First-principles data

According to DFT-PBE, a freestanding sheet of Bi2Te2Se has an ionization energy of 5.4 eV.
At the SCAN level, an In-on-Sb substitution in Ti3Sb [Pm-3n] (1 in 8) (remark: doubtful: it includes the strain energy of another functional's geometry) shows a substitution energy of 0.9 eV.
According to DFT-PBEsol, the MoNaO2 (11-20) surface [R-3m] (5.6 Å film) has a surface energy of 1.0 J/m2.
According to PBE+D3, the (001) surface of GeSiO4 [P21/c] (4.7 Å film) (remark: doubtful: it includes the strain energy of another functional's geometry) has a surface energy of 0.9 J/m2.
According to DFT-PBE, HfSi3O8 [P2/m] has a lattice constant a of 4.388 Å, a lattice constant b of 2.843 Å, a lattice constant c of 8.917 Å and a β of the conventional cell of 90.19 °.
At the HSE03 level, a neutral As vacancy (next to 2 Al) in Ba3AlAs3 [Cmce] (28-atom cell) (remark: doubtful) shows a net spin moment of the cell of 0.445 μB and a largest spin moment on one atom of 0.015 μB.
According to HSE06@PBE, a freestanding sheet of rhombohedral WS2 (5 layers) has a calculated band gap of 1.4 eV. In experiments on WS2 (R3m), the optical gap is 2.0 eV (nanostructure, 1 layer, 295 K, photoluminescence).
At the DFT (LDA) level, a P-on-Ge substitution in ordered Sn0.375Si0.125Ge0.5 [P-43m] (25% P) (remark: doubtful) shows a density of states within about 0.4 eV of the Fermi level of 0.284 states/eV per atom.
At the PET-MAD-S 1.6 (machine-learned potential) level, the (010) surface of WMo [Cmmm] (9.0 Å film) shows a surface energy of 3.3 J/m2.
At the AM05 level, the neutral Li interstitial in HfSi5N8 [I-4] (28-atom cell, from the pure elements) (remark: doubtful: it includes the strain energy of another functional's geometry) shows a formation energy of 2.8 eV.
According to SevenNet-l3i5 (machine-learned potential), the NbTiGeSi3 (100) surface [C2] (4.2 Å film) has a surface energy of 1.5 J/m2.
According to DFT-PBE, neutral antisite Y on the Lu sublattice in YLu2N3 [Immm] (30-atom cell) has a mean outward shift of the defect site's first shell of neighbours of 0.026 Å and a largest shift of a host atom of 0.027 Å.
At the DFT-r2SCAN level, the CrMoSi2 (001) surface [P21] (9.4 Å film) shows a mean distance to the nearest neighbour of 2.392 Å, a distance between the film's outermost nuclei of 7.722 Å and a shortest distance between two atoms of 2.354 Å.
According to DFT-PBE, Al3PtCoRh [P4mm] has a density of states within about 0.4 eV of the Fermi level of 0.417 states/eV per atom, a spin polarisation near the Fermi level of 13.71 % and a largest spin moment on one atom of 0.730 μB.
At the DFT-r2SCAN level, Pb substituting for Na in NaFeO2 [C2/m] (1 in 8) shows a calculated widest gap near the Fermi level of 0.322 eV and a calculated gap between filled and empty levels of 0.000 eV.
At the HSEsol level, Ti substituting for Si in Ba3SiO5 [I4/mcm] (1 in 4) shows a calculated widest gap near the Fermi level of 4.501 eV and a calculated gap between filled and empty levels of 4.501 eV.
At the DFT-PBEsol level, Hf3GeSi4O16 [P1] shows a formation energy of -2.8 eV/atom.
According to GFN1-xTB (tight binding), ordered Al0.75Ga0.25P [P-43m] has a volume of 22 Å³/atom.
At the PET-MAD-S 1.6+D3(BJ) (machine-learned potential) level, CsGeBr2Cl [Cm] shows a volume of 34 Å³/atom.
At the WC level, the ordered Hf0.5Ti0.5O2 (100) surface [C2/m] (15.0 Å film) shows an electron affinity of 3.9 eV.
According to rev-vdW-DF2, Ga substituting for Ge in WGeSi [I4mm] (1 in 9) (remark: doubtful: it includes the strain energy of another functional's geometry) has a substitution energy of -0.4 eV.
According to RPBE, D019 Mg0.75Cd0.25 has a volume of 23 Å³/atom.
According to PET-OMat-S (machine-learned potential), a Li-on-Sn substitution in SnScSe2I [I-4m2] (1 in 5) has a substitution energy of -1.5 eV.
According to DFT-PBE, Al2NP [R3m] has a volume of 15 Å³/atom.